DFT results

[PBEsol] Fe-Co-Pt compound FeCo4Pt (No. 216): net spin moment = 1.68 μB per atom
[OFR2] Ru2B3 (P63/mmc), +1% biaxial strain in the (11-20) plane: volume = 9.5 A^3/atom [lab value: unstrained Ru2B3 (P63/mmc): volume 9.36 Å³/atom (diffraction)]
[MS-B86bl] Co3NiAl4 (Im-3m), on the lattice of Co3PtAl4: net spin moment = 0.23 μB per atom
[PET-OMat-S (machine-learned potential)] Sn3MgS4 (tin magnesium sulfide) (No. 221): softest optical mode frequency at q = 0 (negative if unstable) = -94.90 cm-1
[HSE06] Ti2ZrMoC4 (titanium zirconium molybdenum carbide) (No. 12): volume = 10.6 A^3/atom
[r2SCAN] Mg3SnPb2As3Sb3 (Cm), on the lattice of Cd3SnPb2As3Sb3: mean nearest-neighbor separation = 2.689 Å, average of the 4 shortest interatomic distances from the Mg site = 2.730 Å
[HSE06] Ta3Ti3Ir2 (R32): volume = 16.1 A^3/atom
[revTPSS] Ca-Ag-Pd-Al compound Ca2AgPd3Al4 (No. 115), on the lattice of Sr2AgPd3Al4: average DOS within approximately ±0.2 eV of the Fermi level = 0.506 states/eV per atom